DFT results

[rev-vdW-DF2] AgAl in P63/mmc, no. 194: density of states within about 0.2 eV of the Fermi level = 0.302 states/eV per atom, mean Fermi velocity = 9.792 10⁵ m/s
[AM05] oldhamite (CaS): volume = 23 Å³ per atom [experiment: volume 23.03 Å³/atom (diffraction)]